Formula	Space group	Case	Theory	Remark	Result	observed
trigonal potassium hexafluorogermanate	-	+1.5% uniaxial strain parallel to [0001]	PBEsol	-	electron effective mass 0.67 m₀	-
Ba3ZrTi2O9	P4mm, No. 99	pressurized to 15 GPa	PBEsol	-	volume 12.3 Å³ per atom	-
Ru3Ir	Imm2, No. 44	under biaxial strain of +1.6% in the (100) plane	CHGNet 0.3.0 (machine-learned potential)	-	ΔE vs. the undeformed cell 6.771 meV per atom; average in-plane stress (tensile positive) 4.655 GPa	-
TaW4GeSi9	I4mm, No. 107	-	PET-OMAD-S (machine-learned potential)	-	stiffness matrix element C44 161.1 GPa	-
indium (In)	R-3m, No. 166	-	r²SCAN	-	volume 26.9 Å³ per atom	In (I4/mmm): volume 26.02 Å³/atom (diffraction)
CsRbCl2	P-3m1	+3% biaxial strain in the (0001) plane	PBEsol	-	ε(0) 6.3	-
ZnCdGa4Se8	C2, No. 5	-	PET-MAD-S 1.6 (machine-learned potential)	-	heat of formation -0.75 eV atom⁻¹	-
Fe2PtNi	Pmmm, No. 47	-	PBEsol	-	heat of formation -0.12 eV atom⁻¹	-
Li7TiO6	R3, No. 146	-	SevenNet-0 (machine-learned potential)	without LO-TO splitting	maximum zone-center phonon frequency (no LO-TO splitting) 652 cm⁻¹	-
TaAl2	Fm-3m, No. 225	-	PBE	-	average Fermi velocity 3.589 10⁵ m/s	-
nickel fluoride (NiF2)	P42/mnm, No. 136	with the lattice vectors of VF2	RPBE	-	largest on-site spin moment 1.738 μB	unstrained NiF2 (rutile, P42/mnm): ordered moment 2 μB (for Ni)
CoAgIn5Sn	P4mm, No. 99	pressurized to 1.5 GPa	PBEsol	-	electronic DOS in a window of about ±0.2 eV centered on the Fermi energy 0.448 states/eV per atom; spin polarisation of the electronic states near the Fermi level -1.75 %; largest on-site spin moment 0.606 μB	-
BaPbO2	Pma2, No. 28	-	r²SCAN	doubtful: it includes the strain energy of another functional's geometry	heat of formation -2.09 eV atom⁻¹	-
YSc2In2N5	Cmcm	-	PBEsol	-	calculated VBM–CBM gap 0.48 eV	-
indium(I) iodide (InI)	Cmcm, No. 63	-0.8% uniaxial strain parallel to [010]	HSE06@PBE	-	calculated VBM–CBM gap 1.65 eV	-
MgCd3Zn2S6	P3m1	-1.5% uniaxial strain along [1-100]	PBE	-	unit cell dimension a 3.999 Å; c lattice constant 20.00 Å; mass density 4.061 g/cm^3; average nearest-neighbour interatomic distance 2.447 Å; minimum first-shell distance around Mg 2.455 Å; longest Mg bond length in the first coordination shell 2.460 Å	-
CsVBr3	P63/mmc	-	r²SCAN	not the ground state	volume 32.7 Å³ per atom	volume 31.36 Å³/atom (diffraction)
Re3P	I-42m, No. 121	-	PBEsol	-	heat of formation -0.09 eV atom⁻¹	-
CsRbSn2Cl6	P4/mmm	-	PET-OMAD-S+D3(BJ) (machine-learned potential)	-	bulk modulus B_0 26 GPa	-
SiGe	P-6m2, No. 187	+0.8% uniaxial strain parallel to [11-20]	PBE	without LO-TO splitting	maximum zone-center phonon frequency (no LO-TO splitting) 467 cm⁻¹	Si0.5Ge0.5 (diamond-type random alloy, Fd-3m): highest zone-centre phonon 490 cm⁻¹ (film, 300 K, Raman scattering)
NbSiC2	P63mc, No. 186	pressurized to 10 GPa	PET-OMAD-S (machine-learned potential)	-	volume 11.7 Å³ per atom	-
zircon-type YAsO4	I41/amd	-	PBE	without LO-TO splitting	maximum zone-center phonon frequency (no LO-TO splitting) 837 cm⁻¹	highest zone-centre phonon 888 cm⁻¹ (powder, Raman)
CdMgZn2Se2Te2	Cmm2, No. 35	-	PBE	-	volume 29.0 Å³ per atom	-
HfZrTiSiO8	P2	+1% biaxial strain in the (100) plane	LDA	-	electron effective mass 0.95 m₀	-